{"compound": "PbSnSSe", "space_group": "Amm2", "system": "+1.6% uniaxial strain parallel to [100]", "method": "rev-vdW-DF2", "cell parameter a [Å]": 4.359, "unit cell dimension b [Å]": 4.176, "unit-cell edge length c [Å]": 11.71, "D_calc [g/cc]": 6.808, "average nearest-neighbor distance [Å]": 2.725, "shortest center-to-vertex distance in the Se coordination polyhedron [Å]": 2.698}
{"compound": "SnPtS₄", "system": "2D sheet", "method": "r2SCAN", "cell parameter a [Å]": 3.607, "unit cell dimension b [Å]": 6.229, "average nearest-neighbor distance [Å]": 2.426, "out-of-plane distance between the outermost atoms [Å]": 2.798, "shortest center-to-vertex distance in the Pt coordination polyhedron [Å]": 2.398, "maximum distance from Pt to its first-shell neighbors [Å]": 2.403}
{"compound": "Mg₂Zn₃Cd₃O₈", "space_group": "Pm", "method": "PBEsol", "cell parameter a [Å]": 5.833, "unit cell dimension b [Å]": 3.333, "unit-cell edge length c [Å]": 11.13, "D_calc [g/cc]": 5.524, "average nearest-neighbor distance [Å]": 2.008, "angle between the a and c axes of the conventional cell [deg]": 99.35}
{"compound": "Rb₃ScCl₆", "space_group": "Fm3̄m", "method": "r2SCAN", "cell parameter a [Å]": 11.07, "D_calc [g/cc]": 2.519, "average nearest-neighbor distance [Å]": 2.827, "experiment": "a = 10.687 Å (293 K, diffraction)"}
{"compound": "HgSiO₃", "space_group": "C2/m", "system": "at p = 6 GPa", "method": "PBE", "cell parameter a [Å]": 14.05, "unit cell dimension b [Å]": 2.792, "unit-cell edge length c [Å]": 5.923, "D_calc [g/cc]": 8.078, "average nearest-neighbor distance [Å]": 1.821}
{"compound": "FeGe₂", "space_group": "Fmmm", "system": "-2% (001) biaxial strain", "method": "PBEsol", "cell parameter a [Å]": 4.940, "unit cell dimension b [Å]": 8.068, "unit-cell edge length c [Å]": 8.082, "D_calc [g/cc]": 8.293, "average nearest-neighbor distance [Å]": 2.480, "shortest center-to-vertex distance in the Ge coordination polyhedron [Å]": 2.484, "experiment": "unstrained FeGe2 (tetragonal, I4/mcm): density 7.7 g/cm³"}
{"compound": "ordered Ga₁.₅Al₀.₅O₃", "space_group": "Cm", "system": "+1.5% uniaxial strain parallel to [001]", "method": "PBEsol", "cell parameter a [Å]": 12.10, "unit cell dimension b [Å]": 3.025, "unit-cell edge length c [Å]": 5.854, "D_calc [g/cc]": 5.308, "average nearest-neighbor distance [Å]": 1.841, "shortest center-to-vertex distance in the Ga coordination polyhedron [Å]": 1.829}
{"compound": "ordered Hf₀.₅Zr₀.₅O₂", "space_group": "P4̄m2", "system": "at p = 12 GPa", "method": "PBEsol", "cell parameter a [Å]": 3.518, "unit-cell edge length c [Å]": 5.028, "D_calc [g/cc]": 8.903, "average nearest-neighbor distance [Å]": 2.065, "shortest center-to-vertex distance in the O coordination polyhedron [Å]": 2.059, "maximum distance from O to its first-shell neighbors [Å]": 2.070}
{"compound": "Ga₃Al₃N₄P₂", "space_group": "Cm", "system": "-1.2% (001) biaxial strain", "method": "PBEsol", "cell parameter a [Å]": 12.13, "unit cell dimension b [Å]": 3.323, "unit-cell edge length c [Å]": 8.205, "D_calc [g/cc]": 4.257, "average nearest-neighbor distance [Å]": 1.987, "shortest center-to-vertex distance in the Al coordination polyhedron [Å]": 1.875}
{"compound": "CrMnB₈", "space_group": "C2/m", "system": "+1% (001) biaxial strain", "method": "PBEsol", "cell parameter a [Å]": 7.217, "unit cell dimension b [Å]": 2.907, "unit-cell edge length c [Å]": 7.100, "D_calc [g/cc]": 4.361, "average nearest-neighbor distance [Å]": 1.791, "shortest center-to-vertex distance in the B coordination polyhedron [Å]": 1.719}
{"compound": "Sr₂VRuO₆", "space_group": "P1̄", "method": "PBE+U", "cell parameter a [Å]": 5.551, "unit cell dimension b [Å]": 5.551, "unit-cell edge length c [Å]": 5.560}
{"compound": "Ti₂Ta₃C₅", "space_group": "C2/m", "method": "r2SCAN", "cell parameter a [Å]": 9.871, "unit cell dimension b [Å]": 4.424, "unit-cell edge length c [Å]": 6.979, "D_calc [g/cc]": 10.76, "average nearest-neighbor distance [Å]": 2.186, "angle between the a and c axes of the conventional cell [deg]": 135.0}
{"compound": "KCrGe₃O₈", "space_group": "P1̄", "method": "PBE+U", "cell parameter a [Å]": 7.794, "unit cell dimension b [Å]": 7.819, "unit-cell edge length c [Å]": 7.868}
{"compound": "Pd₃Ni₄Ge₄Si", "space_group": "I4mm", "method": "r2SCAN", "cell parameter a [Å]": 5.273, "unit-cell edge length c [Å]": 11.86, "D_calc [g/cc]": 8.791, "average nearest-neighbor distance [Å]": 2.415, "shortest center-to-vertex distance in the Pd coordination polyhedron [Å]": 2.397, "maximum distance from Pd to its first-shell neighbors [Å]": 2.768}
{"compound": "RuNi", "space_group": "P4/mmm", "method": "PBEsol", "cell parameter a [Å]": 2.564, "unit-cell edge length c [Å]": 3.625, "D_calc [g/cc]": 11.13, "average nearest-neighbor distance [Å]": 2.564}
{"compound": "PrNi₄Ge₂", "space_group": "P4₂/mnm", "method": "PBE", "cell parameter a [Å]": 7.436, "unit-cell edge length c [Å]": 3.759}
{"compound": "CaGa4O7", "space_group": "C2/c", "system": "-2% uniaxial strain along [001]", "method": "PBE", "cell parameter a [Å]": 13.33, "unit cell dimension b [Å]": 9.289, "unit-cell edge length c [Å]": 5.574, "D_calc [g/cc]": 4.274, "average nearest-neighbor distance [Å]": 1.888, "shortest center-to-vertex distance in the Ga coordination polyhedron [Å]": 1.825}
{"compound": "Nb8Ni2SnSi", "space_group": "P422", "system": "+0.75% biaxial strain in the (110) plane", "method": "PBEsol", "cell parameter a [Å]": 6.255, "unit-cell edge length c [Å]": 5.088, "D_calc [g/cc]": 8.404, "average nearest-neighbor distance [Å]": 2.559, "shortest center-to-vertex distance in the Sn coordination polyhedron [Å]": 2.544, "maximum distance from Sn to its first-shell neighbors [Å]": 2.814}
{"compound": "NaSr3BiO6", "space_group": "R-3c", "system": "-1.2% uniaxial strain along [1-100]", "method": "PBE", "cell parameter a [Å]": 10.01, "unit-cell edge length c [Å]": 11.91, "D_calc [g/cc]": 5.653, "average nearest-neighbor distance [Å]": 2.270, "shortest center-to-vertex distance in the Na coordination polyhedron [Å]": 2.472, "maximum distance from Na to its first-shell neighbors [Å]": 2.500}
{"compound": "ordered Al₀.₇₅Ga₀.₂₅P", "space_group": "P4̄3m", "system": "+1.6% (111) biaxial strain", "method": "PBE", "cell parameter a [Å]": 5.550, "D_calc [g/cc]": 2.668, "average nearest-neighbor distance [Å]": 2.386, "shortest center-to-vertex distance in the P coordination polyhedron [Å]": 2.383, "maximum distance from P to its first-shell neighbors [Å]": 2.417, "εzz (z normal to the (111) plane) [%]": -0.761}
{"compound": "monoclinic Nb₆C₅", "system": "-2.4% uniaxial strain parallel to [100]", "method": "PBE", "cell parameter a [Å]": 5.363, "unit cell dimension b [Å]": 9.547, "unit-cell edge length c [Å]": 5.504, "D_calc [g/cc]": 7.714, "average nearest-neighbor distance [Å]": 2.146, "shortest center-to-vertex distance in the C coordination polyhedron [Å]": 2.106, "experiment": "Nb6C5 (C2/m): a = 5.447, b = 9.435, c = 5.447 Å (diffraction, on the paper's own axes)"}
{"compound": "In₂CS", "space_group": "P3m1", "system": "-1% (0001) biaxial strain", "method": "PBEsol", "cell parameter a [Å]": 3.752, "unit-cell edge length c [Å]": 6.653, "D_calc [g/cc]": 5.603, "average nearest-neighbor distance [Å]": 2.261, "shortest center-to-vertex distance in the S coordination polyhedron [Å]": 2.538, "maximum distance from S to its first-shell neighbors [Å]": 2.748}
{"compound": "3R-MoSSe", "system": "at p = 2 GPa", "method": "PBE+D3(BJ)", "cell parameter a [Å]": 3.198, "unit-cell edge length c [Å]": 17.94, "D_calc [g/cc]": 6.489, "average nearest-neighbor distance [Å]": 2.436, "shortest center-to-vertex distance in the Se coordination polyhedron [Å]": 2.517, "maximum distance from Se to its first-shell neighbors [Å]": 2.517}
{"compound": "Ba2BiTaO6", "space_group": "Pmm2", "method": "PBE", "cell parameter a [Å]": 4.079, "unit cell dimension b [Å]": 8.041, "unit-cell edge length c [Å]": 5.573, "D_calc [g/cc]": 6.910, "average nearest-neighbor distance [Å]": 2.140, "shortest center-to-vertex distance in the Bi coordination polyhedron [Å]": 2.207}